With DD-r2SCANH, we obtain for KNa₂PO₃S [Cm] a computed largest energy gap near the Fermi level of 7.303 eV and a computed energy gap between occupied and unoccupied states of 7.303 eV. Calculations on ordered Cd₀.₈Zn₀.₂S₀.₂Se₀.₈ [R3m] with LC-ωPBE yield a computed largest energy gap near the Fermi level of 6.298 eV and a computed energy gap between occupied and unoccupied states of 6.298 eV. With HSEsol, we obtain for a Se substitutional on S (Se(S)) in MgAg₂GeS₄ [I4̄] (1 in 16) a computed largest energy gap near the Fermi level of 2.325 eV and a computed energy gap between occupied and unoccupied states of 2.325 eV. Calculations on Mg₂C [Fm3̄m] with HSE06 yield a computed largest energy gap near the Fermi level of 1.410 eV and a computed energy gap between occupied and unoccupied states of 1.410 eV. With HISS, we obtain for a neutral O vacancy (V(O)) (3-fold site) in BaMnS₂O₈ [R3̄] (36-atom cell) a computed largest energy gap near the Fermi level of 6.867 eV, a computed energy gap between occupied and unoccupied states of 6.867 eV, a total spin moment m_s of the cell of 15 Bohr magnetons and a max. atomic spin moment m_s of 4.474 Bohr magnetons. Calculations on Se substituting for Te (8-fold site) in SrTe2 [Pnma] (6.25% Se) with HLE17 yield a computed largest energy gap near the Fermi level of 0.662 eV and a computed energy gap between occupied and unoccupied states of 0.662 eV. With r2SCAN, we obtain for neutral interstitial Li (Liᵢ) in ordered GaP₀.₂As₀.₄Sb₀.₄ [P1] (30-atom cell) a computed largest energy gap near the Fermi level of 0.597 eV and a computed energy gap between occupied and unoccupied states of 0.000 eV. Calculations on a neutral S vacancy (site 1 of 6) in Zn4S3Se [Cm] (32-atom cell) with HSE06 yield a computed largest energy gap near the Fermi level of 2.316 eV and a computed energy gap between occupied and unoccupied states of 2.316 eV. With PBEsol, we obtain for Cs₂MnF₂Cl₄ [I4/mmm] a computed largest energy gap near the Fermi level of 1.305 eV and a computed energy gap between occupied and unoccupied states of 1.305 eV. Calculations on BaRhO₆I [P312] with DD-RSH-CAM yield a computed largest energy gap near the Fermi level of 4.830 eV and a computed energy gap between occupied and unoccupied states of 4.830 eV. With AM05+SOC, we obtain for a neutral Ti vacancy (V(Ti)) (site 1 of 2) in ordered Sr₀.₅Ca₀.₅TiN₂ [P4mm] (32-atom cell) (remark: doubtful: the moment doesn't fit the electron count, so bands are partly filled on this k-mesh) a computed largest energy gap near the Fermi level of 0.698 eV and a computed energy gap between occupied and unoccupied states of 0.000 eV. Calculations on Tl₃TaS₄ [I4̄3m] with PBEsol yield a computed largest energy gap near the Fermi level of 2.353 eV and a computed energy gap between occupied and unoccupied states of 2.353 eV. When Tl3TaS4 (I-43m) is measured, the optical gap is 2.6 eV (optical transmittance edge). With evGW0@r2SCAN, we obtain for an In substitutional on Al (In(Al)) in AgZn₂AlTe₄ [I4̄2m] (1 in 4) a computed largest energy gap near the Fermi level of 1.962 eV and a computed energy gap between occupied and unoccupied states of 1.962 eV. Calculations on Zn7S4Se3 [R3] with HSE06 yield a computed largest energy gap near the Fermi level of 2.926 eV and a computed energy gap between occupied and unoccupied states of 2.926 eV. Calculations on NaCaLuH₆ [P6̄] with optB88-vdW yield a computed largest energy gap near the Fermi level of 3.323 eV and a computed energy gap between occupied and unoccupied states of 3.323 eV. Calculations on a Hf substitutional on Ca (Hf(Ca)) (site 2 of 2) in two-layer pseudowollastonite (CaSiO₃) (1 in 6) with r2SCANh yield a computed largest energy gap near the Fermi level of 4.818 eV, a computed energy gap between occupied and unoccupied states of 1.033 eV, a total spin moment m_s of the cell of 2 Bohr magnetons and a max. atomic spin moment m_s of 1.006 Bohr magnetons. With HSE06, we obtain for a P substitutional on Al (P(Al)) in delafossite CuAlO₂ [R3̄m] (1 in 16) a computed largest energy gap near the Fermi level of 2.778 eV and a computed energy gap between occupied and unoccupied states of 2.778 eV. Calculations on a Se substitutional on O (Se(O)) in β-PbO₂ (1 in 16) with HSE12 yield a computed largest energy gap near the Fermi level of 0.464 eV and a computed energy gap between occupied and unoccupied states of 0.464 eV. In the lab, undoped PbO2 (β, P42/mnm) shows an optical gap of 1.7 eV. With HSE06+D3(BJ), we obtain for a neutral Br vacancy in PdSe6Br2 [P-1] (27-atom cell) a computed largest energy gap near the Fermi level of 1.200 eV, a computed energy gap between occupied and unoccupied states of 1.200 eV, a total spin moment m_s of the cell of 1 Bohr magnetons and a max. atomic spin moment m_s of 0.558 Bohr magnetons. Calculations on ordered Mg₀.₂Cd₀.₄Zn₀.₄O [I4̄m2] with vdW-DF3-opt2 yield a computed largest energy gap near the Fermi level of 0.380 eV and a computed energy gap between occupied and unoccupied states of 0.380 eV. Calculations on ordered Hf₀.₅Zr₀.₅SnO₄ [Pm] with HSE06@PBE yield a computed largest energy gap near the Fermi level of 4.619 eV and a computed energy gap between occupied and unoccupied states of 4.619 eV. Calculations on an In substitutional on Cd (In(Cd)) (site 1 of 3) in ordered CdS₀.₆Se₀.₄ [C2] (1 in 15) with PBEsol yield a computed largest energy gap near the Fermi level of 0.669 eV and a computed energy gap between occupied and unoccupied states of 0.000 eV. Calculations on a neutral Se-on-S antisite (Se(S)) (site 4 of 5) in Cd₅ZnS₅Se [Cm] (36-atom cell) with PBEsol+D3(BJ) yield a computed largest energy gap near the Fermi level of 1.122 eV and a computed energy gap between occupied and unoccupied states of 1.122 eV. With DD-RSH-CAM, we obtain for CuInTe2 [I-42d] a computed largest energy gap near the Fermi level of 1.147 eV and a computed energy gap between occupied and unoccupied states of 1.147 eV. Experiment gives it a band gap of 0.95 eV. With HSE06, we obtain for a neutral In-on-Ga antisite (In(Ga)) in MgInGaTe₄ [I4̄] (35-atom cell) a computed largest energy gap near the Fermi level of 2.137 eV and a computed energy gap between occupied and unoccupied states of 2.137 eV. With HSE06, we obtain for a Se substitutional on As (Se(As)) (site 1 of 3) in Ga₇BAs₄Sb₄ [Amm2] (1 in 8) a computed largest energy gap near the Fermi level of 0.578 eV and a computed energy gap between occupied and unoccupied states of 0.000 eV. Calculations on a neutral Te-on-Se antisite in Cd4SSeTe2 [P-4m2] (32-atom cell) with HSE06 yield a computed largest energy gap near the Fermi level of 1.374 eV and a computed energy gap between occupied and unoccupied states of 1.374 eV. Calculations on P substituting for S (next to 3 Hg and 1 Mg) in MgHg2S3 [Cmc21] (1 in 18) with PBEsol yield a computed largest energy gap near the Fermi level of 0.621 eV and a computed energy gap between occupied and unoccupied states of 0.000 eV. Calculations on a P substitutional on S (P(S)) (6-fold site) in Bi₃TeS₂ [P3̄m1] (1 in 12) with HSE06+D3(BJ) yield a computed largest energy gap near the Fermi level of 0.211 eV and a computed energy gap between occupied and unoccupied states of 0.000 eV. Calculations on thortveitite-type Sc₂Ge₂O₇ with HSE06 yield a computed largest energy gap near the Fermi level of 6.360 eV and a computed energy gap between occupied and unoccupied states of 6.360 eV. With HSE06, we obtain for a Ga substitutional on Zn (Ga(Zn)) in ZnSiN₂ [I4̄2d] (1 in 10) a computed largest energy gap near the Fermi level of 4.406 eV and a computed energy gap between occupied and unoccupied states of 0.000 eV. With PBEsol, we obtain for a Mo substitutional on Ta (Mo(Ta)) in wolframite-type ScTaO₄ [P2/c] (1 in 4) a computed largest energy gap near the Fermi level of 2.517 eV and a computed energy gap between occupied and unoccupied states of 0.237 eV.